Relaxed structures from a DFT study of interstitial Ti in GeSe2 (I-42d)

They can include metastable forms and reference structures, such as a clean host or a free molecule. Learned potentials proposed many of the starting structures, and made any amorphous part.

A periodic cell (Ge16Se32Ti, atomic moments summing to 1.5 μB), relaxed in r2SCAN+rVV10 with forces of up to 0.11 eV/Å left:
49
Lattice="-11.5864 0 0 0 -11.5864 0 -5.7932 -5.7932 9.6418" pbc="T T T"
Ge -0.192 -5.798 0.02
Ge -11.541 -11.572 0.061
Se -4.393 -10.103 1.092
Se -7.167 -7.195 1.106
Se -10.241 -4.384 1.19
Se -4.333 -4.31 1.205
Se -1.446 -1.489 1.171
Se -7.226 -1.427 1.193
Se -1.588 -7.246 1.253
Se -10.225 -10.164 1.415
Ge -5.785 -8.658 2.342
Ge -5.818 -2.899 2.399
Ge -11.53 -2.812 2.397
Ge -11.784 -9.123 2.891
Se -13.508 -10.654 3.464
Ti -12.133 -6.676 3.521
Se -7.287 -4.359 3.546
Se -10.086 -12.992 3.617
Se -4.335 -13.048 3.579
Se -7.238 -10.009 3.608
Se -4.29 -7.351 3.642
Se -9.656 -6.761 3.554
Se -12.9 -4.18 3.811
Ge -8.641 -14.459 4.808
Ge -2.997 -9.008 4.764
Ge -8.6 -8.441 4.801
Ge -3.064 -14.48 4.939
Se -12.955 -7.516 5.781
Se -7.219 -12.925 5.923
Se -10.116 -9.964 5.873
Se -4.451 -4.47 5.953
Se -13.166 -13.126 6.18
Se -4.462 -10.156 6.209
Se -7.132 -7.206 6.206
Se -10.034 -4.19 6.192
Ge -8.713 -11.482 7.083
Ge -14.493 -5.892 7.15
Ge -8.606 -5.723 7.301
Ge -14.583 -11.623 7.351
Se -10.178 -12.937 8.249
Se -13.116 -15.96 8.379
Se -13.088 -10.129 8.445
Se -7.293 -10.09 8.376
Se -10.137 -7.179 8.4
Se -15.935 -7.253 8.483
Se -7.199 -15.887 8.56
Se -16.004 -13.032 8.605
Ge -11.529 -11.521 9.57
Ge -11.633 -5.77 9.58

A periodic cell (Ge32Se64Ti, atomic moments summing to 1.6 μB), relaxed in r2SCAN+rVV10 with forces of up to 0.11 eV/Å left:
97
Lattice="0 -11.5864 -9.6418 -11.5864 0 -9.6418 11.5864 0 -9.6418" pbc="T T T"
Ge 0.005 -11.533 -28.737
Ge -0.132 -8.81 -25.989
Se -1.882 -10.415 -25.481
Se -1.349 -7.336 -23.164
Se 1.494 -10.015 -23.079
Se -4.468 -10.141 -22.758
Ge 2.827 -11.527 -21.802
Ge 2.87 -5.874 -21.701
Se -1.503 -10.117 -20.574
Se -4.211 -7.231 -20.64
Se -1.376 -4.357 -20.571
Se -7.314 -10.201 -20.462
Se 4.275 -10.152 -20.538
Se 1.387 -7.277 -20.5
Ge -0.02 -11.492 -19.358
Ge -0.012 -5.811 -19.282
Ge 5.689 -5.79 -19.242
Se -7.04 -7.312 -18.282
Se -4.287 -10.179 -18.143
Se 1.419 -10.109 -18.092
Se 7.107 -10.148 -18.131
Se 4.248 -7.252 -18.06
Se -1.468 -7.243 -18.082
Se -4.291 -4.31 -18.147
Se -1.468 -1.513 -18.07
Se 1.401 -4.392 -18.018
Se -10.25 -10.04 -17.833
Ge -5.66 -8.691 -16.914
Ge -0.024 -8.676 -16.863
Ge 5.678 -8.73 -16.88
Ge -0.057 -2.95 -16.823
Ge 5.741 -2.871 -16.814
Se -9.254 -7.097 -15.969
Se -7.253 -4.402 -15.777
Se 4.248 -10.182 -15.667
Se -4.287 -7.203 -15.689
Se -4.374 -1.458 -15.68
Se -6.988 -10.136 -15.599
Se -1.47 -10.099 -15.642
Se 1.411 -7.273 -15.609
Se 7.108 -7.326 -15.622
Se -1.512 -4.376 -15.616
Se 4.338 -4.346 -15.603
Se 1.394 -1.509 -15.627
Ge 8.548 -8.877 -14.521
Ge -8.426 -8.629 -14.456
Ge 2.834 -8.75 -14.417
Ge -2.889 -8.641 -14.421
Ge -2.971 -2.919 -14.442
Ge 2.847 -2.938 -14.421
Se -10.223 -4.54 -13.429
Se 7.313 -4.39 -13.329
Se 4.279 -1.433 -13.282
Se 1.4 -10.196 -13.206
Se -4.304 -10.111 -13.213
Se 4.27 -7.293 -13.218
Se -1.475 -7.218 -13.165
Se -4.409 -4.371 -13.233
Se 1.418 -4.374 -13.188
Se -7.347 -1.582 -13.226
Se -1.536 -1.506 -13.199
Se -7.103 -7.304 -12.986
Ge 8.838 -5.811 -12.198
Ge -2.936 -5.755 -11.993
Ge 2.845 -5.848 -11.991
Ge -8.749 -0.074 -12.012
Ge -2.982 -0.04 -12.033
Ge -2.859 -11.497 -11.949
Se 4.364 -4.404 -10.882
Se 1.375 -1.366 -10.947
Se 7.232 -1.403 -10.872
Se -7.37 -4.357 -10.815
Se -1.431 -4.331 -10.838
Se -4.398 -1.481 -10.797
Se -1.434 -10.093 -10.686
Se 1.426 -7.266 -10.711
Se -4.326 -7.188 -10.715
Se -10.207 -1.424 -10.735
Ge 5.945 -5.788 -9.768
Ge 5.698 -0.025 -9.694
Ge -0.1 -5.838 -9.563
Ge -5.827 -0.014 -9.607
Se 4.312 -1.513 -8.492
Se -1.454 -1.372 -8.522
Se -4.451 -4.346 -8.397
Se -7.282 -1.417 -8.365
Se 1.364 -4.447 -8.265
Se -1.459 -7.075 -8.088
Ge 5.8 -2.913 -7.275
Ge -0.008 -2.768 -7.295
Se -1.619 -4.145 -6.193
Se -4.406 -1.388 -5.985
Se 1.447 -1.44 -6.008
Ti -0.014 -6.258 -5.868
Ge 2.859 -2.999 -4.903
Ge -2.939 -2.749 -4.734
Se -1.437 -1.388 -3.528

A periodic cell (Ge32Se64Ti, charge -2), relaxed in r2SCAN+rVV10:
97
Lattice="0 -11.5864 -9.6418 -11.5864 0 -9.6418 11.5864 0 -9.6418" pbc="T T T"
Ge 0.068 -11.54 -28.479
Se -1.345 -10.184 -25.632
Ge -2.735 -8.814 -24.241
Se -4.249 -10.259 -23.103
Se -1.384 -7.412 -22.999
Se 1.394 -10.028 -22.891
Ge 2.785 -11.511 -21.691
Ge -2.711 -6.423 -21.161
Se -4.809 -7.744 -21.013
Se -0.659 -4.296 -20.741
Se -7.217 -10.102 -20.584
Se -1.489 -10.17 -20.476
Se 4.268 -10.106 -20.477
Se 1.614 -7.263 -20.408
Ge -5.809 -11.504 -19.29
Ge 0.158 -5.85 -19.197
Ge 5.797 -5.712 -19.191
Ge 5.582 -11.544 -19.128
Se -3.908 -4.62 -18.753
Se -9.89 -9.686 -18.322
Se -1.908 -1.906 -18.318
Se -1.482 -7.268 -18.203
Se 1.366 -10.176 -18.064
Se 7.145 -10.114 -18.071
Se -7.189 -7.109 -18.066
Se -4.377 -10.139 -17.989
Se 4.356 -7.177 -18.005
Se 1.424 -4.445 -17.782
Ge -5.625 -3.069 -17.041
Ge -0.279 -3.03 -16.961
Ge -0.097 -8.721 -16.907
Ge -11.395 -8.599 -16.929
Ge -5.829 -8.629 -16.875
Ge 5.773 -8.645 -16.806
Se 1.165 -1.398 -15.91
Se -1.57 -10.085 -15.651
Se 4.292 -10.104 -15.661
Se 1.334 -7.288 -15.7
Se -4.366 -7.146 -15.723
Se -7.288 -4.318 -15.729
Se -7.206 -10.051 -15.576
Se 7.309 -7.299 -15.627
Se -10.108 -7.135 -15.562
Se -1.598 -4.399 -15.557
Se 4.316 -4.191 -15.621
Se -4.496 -1.456 -15.532
Ge 2.683 -2.759 -14.617
Ge 2.775 -8.714 -14.473
Ge -2.937 -8.55 -14.462
Ge -8.593 -2.867 -14.49
Ge -8.674 -8.603 -14.407
Ge -3.01 -2.859 -14.431
Ge 8.665 -2.95 -14.264
Se 4.188 -7.143 -13.429
Se 1.334 -4.237 -13.354
Se 4.143 -1.357 -13.366
Se -4.334 -10.04 -13.27
Se -10.007 -4.325 -13.274
Se -7.246 -1.334 -13.301
Se 1.4 -10.113 -13.164
Se -7.183 -7.239 -13.171
Se -1.481 -7.192 -13.191
Se -4.398 -4.326 -13.163
Se -1.464 -1.533 -13.204
Se 7.541 -4.361 -12.749
Ge 2.829 -5.659 -12.164
Ge -2.894 -0.033 -12.083
Ge -8.618 -5.756 -12.008
Ge -2.923 -5.735 -11.982
Ge -8.744 -0.035 -11.983
Ge -2.876 -11.311 -11.898
Se 7 -1.2 -11.015
Se 1.419 -7.094 -10.921
Se 4.376 -4.415 -10.887
Se 1.398 -1.428 -10.857
Se -1.47 -4.274 -10.818
Se -4.374 -1.398 -10.824
Se -1.371 -10.062 -10.684
Se -4.319 -7.169 -10.707
Se -7.252 -4.285 -10.745
Ti 8.814 -3.167 -10.697
Se -10.149 -1.385 -10.711
Ge 5.888 -6.084 -9.99
Ge 0.012 -5.688 -9.624
Ge -0.071 -0.042 -9.618
Se 1.445 -4.242 -8.404
Se -1.496 -1.459 -8.359
Se -7.213 -1.372 -8.391
Se -1.354 -7.099 -8.33
Se -4.349 -4.286 -8.312
Se 4.286 -1.457 -8.308
Ge -0.028 -2.88 -7.134
Ge -5.767 -2.784 -7.147
Se -1.447 -4.328 -5.874
Se 1.36 -1.442 -5.884
Se -4.297 -1.426 -5.847
Se -1.572 -1.586 -3.139

A periodic cell (Ge32Se64Ti, charge -2), relaxed in r2SCAN+rVV10:
97
Lattice="0 -11.5864 -9.6418 -11.5864 0 -9.6418 11.5864 0 -9.6418" pbc="T T T"
Ge -0.247 -9.304 -26.139
Se -1.914 -10.791 -25.309
Ge -3.008 -9.059 -24.179
Se -1.372 -7.395 -23.408
Se 1.378 -9.878 -23.13
Se -4.41 -10.208 -22.663
Ge 2.705 -11.381 -21.807
Se -4.092 -7.191 -20.753
Se -1.303 -4.394 -20.814
Se 4.266 -10.11 -20.534
Se 1.525 -7.234 -20.498
Se -7.339 -10.166 -20.392
Se -1.54 -10.172 -20.414
Ge -0.007 -5.799 -19.406
Ge -0.072 -0.16 -19.305
Ge -5.876 -11.58 -19.166
Ge -0.065 -11.55 -19.171
Ge 5.864 -5.72 -19.039
Se -6.974 -7.168 -18.274
Se 7.133 -10.188 -18.184
Se -1.458 -7.21 -18.162
Se -4.193 -4.285 -18.203
Se -1.547 -1.667 -18.201
Se -4.324 -10.15 -18.074
Se 1.407 -10.059 -18.064
Se 1.362 -4.391 -18.072
Se 4.336 -7.212 -17.989
Se -10.285 -10.429 -17.928
Ge 5.682 -8.819 -16.89
Ge -5.661 -8.596 -16.897
Ge -0.029 -8.603 -16.865
Ge -0.126 -3.002 -16.855
Ge -5.71 -2.949 -16.933
Ge 5.599 -2.768 -16.712
Se -9.521 -6.91 -16.096
Se 4.205 -10.223 -15.69
Se -7.173 -9.964 -15.693
Se -4.246 -7.143 -15.664
Se -7.102 -4.381 -15.668
Se -1.459 -10.025 -15.629
Se 7.115 -7.494 -15.566
Se 1.437 -7.224 -15.619
Se -1.511 -4.437 -15.574
Se 4.139 -4.314 -15.63
Se -4.331 -1.544 -15.599
Se 1.246 -1.533 -15.606
Ge -8.609 -8.45 -14.56
Ge 2.85 -8.727 -14.431
Ge -2.858 -8.575 -14.368
Ge -8.478 -2.898 -14.422
Ge 2.705 -2.932 -14.366
Ge -2.937 -3.002 -14.328
Se 7.409 -4.287 -13.604
Se 4.273 -7.248 -13.256
Se 4.103 -1.316 -13.312
Se 1.425 -10.158 -13.196
Se -4.333 -10.013 -13.206
Se -9.896 -4.327 -13.163
Se -7.105 -7.27 -13.132
Se -1.399 -7.237 -13.053
Se -7.137 -1.41 -13.148
Se -4.276 -4.454 -13.034
Se 1.361 -4.371 -13.038
Se -1.512 -1.638 -13.013
Ge 8.809 -5.732 -12.486
Ge -8.718 -0.045 -12.011
Ge 2.859 -5.857 -11.928
Ge -8.512 -5.789 -11.942
Ge -2.95 -0.121 -11.897
Ge -2.761 -5.787 -11.737
Se 7.126 -1.462 -11.057
Se 4.523 -4.388 -11.044
Se -10.22 -1.539 -10.957
Se 1.343 -1.263 -10.927
Se -1.517 -10.267 -10.812
Se -4.349 -7.188 -10.647
Se 1.518 -7.223 -10.56
Se -7.191 -4.326 -10.636
Se -4.386 -1.487 -10.619
Se -1.32 -4.477 -10.435
Ge 6.059 -5.762 -9.863
Ge 5.723 -0.052 -9.778
Ge 0.31 -5.749 -9.039
Se 1.826 -3.845 -8.865
Se -7.397 -1.456 -8.46
Se 4.386 -1.5 -8.46
Se -1.638 -7.866 -8.338
Se -1.334 -1.442 -8.153
Se -4.374 -4.249 -8.098
Ge 0.407 -2.875 -7.296
Ti -0.375 -6.765 -6.626
Se -0.709 -4.463 -5.92
Se 1.648 -1.417 -5.898
Se -4.913 -1.228 -5.714
Ge -2.917 -2.692 -5.498
Se -1.551 -1.383 -3.863
Ge -2.902 -0.049 -2.543

A periodic cell (Ge16Se32Ti, charge -2), relaxed in r2SCAN+rVV10 with forces of up to 0.16 eV/Å left:
49
Lattice="-11.5864 0 0 0 -11.5864 0 -5.7932 -5.7932 9.6418" pbc="T T T"
Ge -11.752 -11.537 0.48
Se -4.452 -4.263 0.823
Se -2.345 -1.663 1.047
Se -10.067 -9.722 1.086
Se -1.155 -6.904 1.062
Ti -1.866 -3.87 1.093
Se -7.293 -1.474 1.105
Se -4.441 -10.212 1.286
Se -7.418 -7.316 1.36
Se -9.464 -4.772 1.53
Ge -11.118 -3.169 2.05
Ge -5.799 -2.858 2.319
Ge -5.907 -8.759 2.457
Ge -11.468 -8.486 2.453
Se -13.053 -9.997 3.378
Se -10.119 -13.131 3.484
Se -4.426 -7.235 3.527
Se -13.225 -4.523 3.565
Se -4.491 -13.065 3.687
Se -7.098 -4.257 3.681
Se -7.289 -10.134 3.782
Se -10.171 -7.194 3.948
Ge -2.915 -8.636 4.705
Ge -2.999 -3.01 4.744
Ge -8.565 -14.315 4.882
Ge -8.772 -8.761 5.06
Se -13.006 -13.093 5.685
Se -4.282 -10.252 5.76
Se -10.015 -4.296 5.923
Se -13.158 -7.297 6.08
Se -4.408 -4.33 6.132
Se -7.329 -12.898 6.248
Se -10.183 -10.251 6.152
Se -7.269 -7.272 6.183
Ge -14.371 -11.661 6.973
Ge -8.661 -5.686 7.304
Ge -14.587 -5.802 7.352
Ge -8.819 -11.611 7.809
Se -15.757 -13.124 8.192
Se -10.368 -7.109 8.187
Se -10.565 -13.354 8.294
Se -13.061 -10.277 8.336
Se -13.066 -15.849 8.36
Se -7.266 -15.886 8.552
Se -6.349 -9.767 8.575
Se -15.999 -7.107 8.664
Ge -11.677 -17.317 9.586
Ge -11.756 -11.867 9.594
Ge -16.764 -11.516 9.596

A periodic cell (Ge16Se32Ti, charge -4), relaxed in r2SCAN+rVV10 with forces of up to 0.17 eV/Å left:
49
Lattice="-11.5864 0 0 0 -11.5864 0 -5.7932 -5.7932 9.6418" pbc="T T T"
Ge -5.849 -5.734 0.024
Ge -11.7 -5.714 0.271
Se -1.567 -1.646 0.788
Se -10.314 -10.025 1.058
Se -6.98 -1.575 1.053
Se -4.249 -10.126 1.212
Se -7.235 -7.251 1.17
Se -4.319 -4.445 1.273
Se -1.476 -7.215 1.394
Se -10.386 -4.216 1.53
Ge -5.728 -8.634 2.415
Ge -5.71 -2.963 2.468
Ge -11.95 -2.646 2.669
Ge -11.745 -8.849 2.787
Se -9.407 -12.496 3.051
Se -7.234 -10.216 3.351
Se -13.477 -4.405 3.515
Se -12.995 -11.362 3.605
Se -9.932 -7.246 3.6
Se -4.486 -7.177 3.727
Se -7.275 -4.283 3.674
Se -4.433 -13.04 3.767
Ge -2.747 -8.818 4.507
Ge -8.573 -14.067 4.596
Ti -11.35 -12.567 4.61
Ge -8.623 -8.818 4.705
Ge -3.052 -3.005 4.948
Se -10.503 -14.86 5.585
Se -10.171 -10.39 5.981
Se -4.355 -10.103 6.034
Se -13.097 -7.217 5.957
Se -7.1 -12.98 6.149
Se -7.201 -7.753 6.195
Se -4.415 -4.353 6.304
Se -13.226 -13.29 6.468
Ge -8.722 -5.806 6.595
Ge -8.645 -11.682 7.341
Ge -14.648 -11.487 7.336
Ge -14.44 -5.88 7.298
Se -7.299 -16.111 8.192
Se -10.046 -7.219 8.21
Se -13.064 -10.078 8.418
Se -10.203 -13.033 8.534
Se -15.931 -7.258 8.482
Se -12.99 -16.022 8.57
Se -7.362 -10.141 8.589
Se -15.983 -12.907 8.679
Ge -11.349 -5.853 9.535
Ge -5.902 -5.773 9.585

A periodic cell (Ge32Se64Ti, charge -4), relaxed in r2SCAN+rVV10:
97
Lattice="0 -11.5864 -9.6418 -11.5864 0 -9.6418 11.5864 0 -9.6418" pbc="T T T"
Ge -0.167 -8.848 -26.228
Se -1.382 -11.344 -25.365
Se -1.396 -7.271 -23.011
Se 1.423 -10.305 -22.893
Se -4.237 -10.097 -22.905
Ge -2.891 -11.511 -21.701
Ge -2.769 -5.899 -21.74
Ge 2.894 -5.867 -21.642
Se -7.18 -10.189 -20.495
Se -1.356 -10.133 -20.499
Se -4.302 -7.239 -20.517
Se -1.499 -4.345 -20.443
Se 4.331 -10.124 -20.331
Se 1.404 -7.144 -20.337
Ge -5.712 -11.581 -19.281
Ge 5.81 -5.844 -19.267
Ge 5.848 -11.577 -19.205
Ge 0.035 -11.546 -19.206
Ge 0.021 -5.609 -19.133
Se -1.504 -1.663 -18.532
Se -10.263 -10.005 -18.258
Se -7.201 -7.246 -18.181
Se 4.358 -7.275 -18.091
Se -4.359 -4.398 -18.121
Se -4.322 -10.126 -18.024
Se 1.458 -10.109 -17.962
Se 7.289 -10.117 -18.021
Se -1.386 -7.202 -18.03
Se 1.31 -4.198 -17.783
Ge -5.751 -8.585 -16.889
Ge 0.063 -8.588 -16.781
Ge 5.831 -8.644 -16.807
Ge -5.753 -2.976 -16.848
Ge -0.289 -2.658 -16.641
Se 2.242 -0.797 -16.231
Se 4.32 -10.164 -15.784
Se -9.924 -7.245 -15.837
Se -1.8 -4.431 -15.807
Se -7.122 -10.097 -15.689
Se -4.265 -7.156 -15.7
Se -7.258 -4.427 -15.698
Se -1.411 -10.06 -15.642
Se 4.376 -4.221 -15.608
Se -4.388 -1.476 -15.61
Se 1.536 -7.217 -15.533
Se 7.095 -7.218 -15.511
Ge 8.905 -8.842 -14.841
Ge 3.071 -2.405 -14.723
Ti 0.292 -0.954 -14.73
Ge -8.718 -8.723 -14.555
Ge -2.9 -8.645 -14.46
Ge 3.007 -8.753 -14.407
Ge -8.638 -2.973 -14.433
Ge -3.011 -3.014 -14.433
Se 1.148 -3.244 -13.771
Se 1.519 -10.261 -13.312
Se -4.349 -10.16 -13.348
Se -7.188 -1.507 -13.261
Se -1.464 -7.234 -13.228
Se -10.094 -4.408 -13.232
Se 7.34 -4.372 -13.234
Se 4.384 -7.487 -13.052
Se -7.312 -7.449 -13.112
Se -4.433 -4.365 -13.109
Se 4.517 -1.36 -13.12
Se -1.544 -1.754 -12.919
Ge 2.699 -5.752 -12.435
Ge -2.885 -11.549 -12.084
Ge -2.889 -5.785 -12.011
Ge -8.641 -0.065 -12.038
Ge 2.983 -0.024 -11.957
Se 4.325 -4.432 -11.041
Se -1.399 -10.14 -10.949
Se -1.312 -4.441 -10.893
Se -10.112 -1.466 -10.865
Se 7.204 -1.391 -10.907
Se -4.327 -7.268 -10.842
Se 1.585 -7.299 -10.799
Se -7.253 -4.407 -10.813
Se -4.201 -1.401 -10.758
Se 1.522 -1.423 -10.691
Ge 5.762 -5.753 -9.794
Ge 0.035 -6.004 -9.654
Ge 11.578 -0.019 -9.654
Se -7.049 -1.658 -8.642
Se 1.455 -4.405 -8.519
Se -4.249 -4.478 -8.444
Se -1.374 -1.457 -8.385
Se 4.419 -1.494 -8.412
Se -1.441 -7.204 -8.328
Ge -5.664 -2.997 -7.266
Ge 0.071 -2.983 -7.258
Se -4.272 -1.504 -6.068
Se -1.413 -4.382 -6.049
Se 1.482 -1.546 -5.997
Ge -2.836 -2.939 -4.823
Se -1.446 -1.425 -3.646

A periodic cell (Ge32Se64Ti, charge -4), relaxed in r2SCAN+rVV10:
97
Lattice="0 -11.5864 -9.6418 -11.5864 0 -9.6418 11.5864 0 -9.6418" pbc="T T T"
Ge 0.171 -11.359 -28.506
Se -1.278 -10.2 -25.697
Ge -2.683 -8.869 -24.288
Se -4.206 -10.319 -23.164
Se -1.357 -7.492 -23.004
Se 1.417 -9.975 -22.885
Ge 2.772 -11.504 -21.7
Ge -2.699 -6.361 -21.221
Se -4.78 -7.75 -21.049
Ge 8.688 -11.139 -20.862
Se -0.79 -4.279 -20.724
Se -7.133 -10.076 -20.578
Se -1.466 -10.189 -20.481
Se 4.285 -10.172 -20.481
Se 1.604 -7.217 -20.344
Ge -5.602 -6.07 -19.649
Ge -5.729 -11.452 -19.265
Ge 0.1 -5.793 -19.182
Se -3.73 -4.837 -18.801
Se -1.962 -1.738 -18.345
Se 7.164 -10.198 -18.235
Se -9.709 -9.654 -18.18
Se -1.475 -7.27 -18.128
Se -7.087 -7.061 -18.05
Se 1.39 -10.179 -18.044
Se -4.313 -10.084 -17.954
Se 4.426 -7.162 -17.993
Se 1.382 -4.347 -17.823
Ge -0.33 -2.921 -17.017
Ge -0.071 -8.724 -16.87
Ge 5.859 -8.708 -16.901
Ge -11.295 -8.57 -16.887
Ge -5.748 -8.57 -16.815
Se 1.167 -1.355 -15.945
Se 4.35 -10.066 -15.666
Se 7.38 -7.36 -15.707
Se 1.379 -7.265 -15.714
Se -7.31 -4.339 -15.721
Se 4.302 -4.145 -15.655
Se -4.566 -1.595 -15.714
Se -4.272 -7.142 -15.642
Se -1.56 -4.372 -15.608
Se -1.497 -10.074 -15.543
Se -7.098 -10.003 -15.493
Se -10.039 -7.09 -15.502
Ge 2.649 -2.739 -14.638
Ge 2.874 -8.644 -14.49
Ge -3.064 -2.88 -14.526
Ge -8.604 -8.565 -14.353
Ge -8.539 -2.87 -14.445
Ge -2.923 -8.599 -14.319
Ge 8.738 -2.88 -14.143
Se 4.233 -7.048 -13.432
Se 4.108 -1.328 -13.419
Se 1.352 -4.242 -13.341
Se -1.494 -1.561 -13.284
Se -7.171 -1.296 -13.321
Se 1.511 -10.041 -13.166
Se -1.443 -7.095 -13.224
Se -7.139 -7.223 -13.054
Se -4.395 -4.309 -13.149
Se -9.961 -4.226 -13.12
Se -4.225 -10.006 -13.008
Se 7.555 -4.374 -12.749
Ge 2.843 -5.654 -12.111
Ge -2.86 -0.055 -12.106
Ge -2.881 -5.685 -11.973
Ge -8.663 -0.01 -11.98
Ge -8.591 -5.728 -11.923
Se -0.906 -9.866 -10.867
Se 1.383 -7.108 -10.931
Se 4.404 -4.397 -10.856
Se 1.362 -1.434 -10.897
Se -1.45 -4.233 -10.766
Se 6.438 -1.851 -10.779
Se -4.325 -1.384 -10.791
Se -4.26 -7.11 -10.666
Se -7.213 -4.254 -10.667
Ti 8.697 -2.93 -10.676
Se -10.038 -1.311 -10.646
Ge 0.047 -5.664 -9.602
Ge -0.047 -0.043 -9.596
Ge -5.723 -5.663 -9.488
Ge 5.493 -0.128 -9.464
Se 1.472 -4.187 -8.401
Se -7.137 -1.312 -8.363
Se -1.279 -7.07 -8.268
Se -1.456 -1.438 -8.296
Se -4.292 -4.242 -8.228
Se 4.077 -1.181 -7.959
Ge 5.705 -3.068 -7.695
Ge -0.008 -2.884 -7.065
Ge -5.715 -2.724 -7.082
Se -1.462 -4.31 -5.84
Se 1.328 -1.466 -5.743
Se -4.294 -1.39 -5.722
Se -1.655 -1.535 -2.961

A periodic cell (Ge16Se32Ti, charge -4), relaxed in r2SCAN+rVV10 with forces of up to 0.10 eV/Å left:
49
Lattice="-11.5864 0 0 0 -11.5864 0 -5.7932 -5.7932 9.6418" pbc="T T T"
Ge -5.978 -0.026 0.016
Ge -5.83 -5.433 0.279
Se -1.212 -7.318 0.829
Se -10.198 -10.266 0.955
Se -4.625 -9.917 1.013
Se -10.138 -4.371 1.145
Se -1.477 -1.536 1.119
Se -7.23 -1.436 1.413
Se -7.226 -6.957 1.472
Se -4.713 -4.34 2.03
Ge -11.47 -8.739 2.227
Ge -11.66 -2.944 2.412
Ge -5.959 -8.851 2.692
Se -3.522 -7.121 3.107
Se -7.717 -10.408 3.206
Ge -5.922 -2.381 3.312
Se -12.957 -10.175 3.382
Se -10.102 -13.106 3.514
Se -3.889 -12.675 3.561
Se -10.133 -7.315 3.584
Ti -5.788 -6.354 3.733
Se -7.954 -4.716 3.764
Se -13.026 -4.176 3.791
Ge -8.582 -8.821 4.7
Ge -14.236 -8.649 4.666
Ge -8.985 -3.028 5.021
Ge -14.406 -14.177 5.216
Se -6.738 -7.579 5.646
Se -4.789 -4.857 5.68
Se -7.339 -13.057 5.855
Se -12.579 -12.512 5.934
Se -4.112 -9.926 6.011
Se -12.941 -7.223 6.045
Se -10.096 -9.99 6.123
Se -10.457 -15.431 6.622
Ge -9.029 -5.908 6.794
Ge -14.726 -5.966 7.022
Ge -8.685 -11.565 7.213
Ge -14.116 -11.331 7.164
Se -15.635 -12.914 8.15
Se -7.065 -10.146 8.224
Se -13.327 -16.064 8.31
Se -7.528 -16.132 8.306
Se -15.997 -7.381 8.452
Se -10.34 -7.226 8.496
Se -13.027 -9.814 8.639
Se -10.055 -12.671 8.807
Ge -17.166 -11.578 9.4
Ge -5.967 -5.861 9.424

A periodic cell (Ge32Se64Ti, charge -4), relaxed in r2SCAN+rVV10:
97
Lattice="0 -11.5864 -9.6418 -11.5864 0 -9.6418 11.5864 0 -9.6418" pbc="T T T"
Se -1.532 -10.021 -25.371
Se 1.468 -10.073 -22.816
Se -1.439 -7.113 -22.844
Se -4.218 -9.957 -22.681
Ge 2.904 -11.51 -21.605
Ge -2.646 -11.418 -21.617
Ge -2.914 -5.761 -21.556
Se -7.141 -10.17 -20.479
Se 4.415 -10.075 -20.487
Se 1.418 -7.21 -20.548
Se -4.432 -7.121 -20.342
Se -1.403 -9.967 -20.204
Se -1.556 -4.354 -20.233
Ge 5.64 -5.773 -19.368
Ge -5.642 -11.582 -19.287
Ge 0.168 -5.748 -19.29
Ge 5.767 -11.531 -19.152
Ge 0.08 -11.473 -19.149
Ge -5.829 -5.63 -19.069
Se -10.256 -9.934 -18.193
Se 7.237 -10.014 -18.061
Se 1.501 -4.164 -18.131
Se -4.397 -10.055 -17.971
Se -1.237 -7.153 -17.99
Se 4.305 -7.205 -17.992
Se -1.418 -1.342 -17.997
Se 1.582 -10.125 -17.907
Se -7.266 -7.099 -17.896
Se -4.608 -4.553 -17.378
Ge 0.133 -8.638 -16.765
Ge 5.806 -8.594 -16.816
Ge -0.017 -2.885 -16.8
Ge -5.979 -8.887 -16.572
Se -7.672 -10.492 -16.074
Se -3.554 -7.294 -16.01
Ge -5.783 -2.556 -16.048
Se 1.502 -1.366 -15.729
Se -10.1 -7.256 -15.578
Se 7.24 -7.152 -15.595
Ti -5.842 -6.418 -15.612
Se -7.942 -4.754 -15.597
Se 4.34 -4.263 -15.632
Se -3.83 -1.189 -15.644
Se -1.18 -10.191 -15.535
Se 4.435 -10.026 -15.506
Se 1.491 -7.153 -15.512
Se -1.381 -4.183 -15.454
Ge -8.586 -8.901 -14.584
Ge 2.921 -2.76 -14.461
Ge -2.733 -8.796 -14.417
Ge 8.71 -8.587 -14.4
Ge 8.674 -2.92 -14.443
Ge 2.975 -8.57 -14.334
Ge -8.916 -3.062 -14.276
Ge -2.802 -2.689 -13.99
Se -6.732 -7.651 -13.662
Se -4.868 -4.835 -13.704
Se -7.273 -1.504 -13.371
Se -4.349 -10.174 -13.337
Se 1.562 -10.07 -13.164
Se 7.245 -4.311 -13.165
Se 1.502 -4.217 -13.235
Se 4.347 -1.366 -13.185
Se -1.087 -0.96 -13.249
Se 4.383 -7.114 -13.09
Se -1.526 -7.323 -13.021
Se -10.431 -3.982 -12.774
Ge -8.819 -5.872 -12.524
Ge -3.265 -5.871 -12.29
Ge -8.588 -0.017 -12.056
Ge 8.62 -0.039 -12.055
Ge 2.943 -5.599 -11.953
Se -1.768 -4.285 -11.229
Se -1.524 -10.158 -10.89
Se 1.406 -7.033 -10.856
Se -7.435 -4.459 -10.899
Se -4.178 -1.361 -10.925
Se -4.416 -7.269 -10.753
Se 7.195 -1.406 -10.755
Se -10.122 -1.345 -10.818
Se 4.379 -4.155 -10.722
Se 1.562 -1.353 -10.642
Ge -0.29 -5.648 -9.854
Ge -0.025 -11.518 -9.643
Se 1.215 -4.304 -8.605
Se -7.131 -1.523 -8.596
Se -1.555 -7.167 -8.525
Se -4.403 -4.434 -8.461
Se -1.439 -1.352 -8.417
Se 4.504 -1.381 -8.201
Ge -5.765 -2.93 -7.277
Ge -0.06 -8.53 -7.225
Ge -0.053 -2.851 -7.23
Se -1.507 -4.331 -6.074
Se -4.36 -1.486 -6.024
Se 1.481 -1.52 -6.043
Se -1.486 -1.453 -3.613
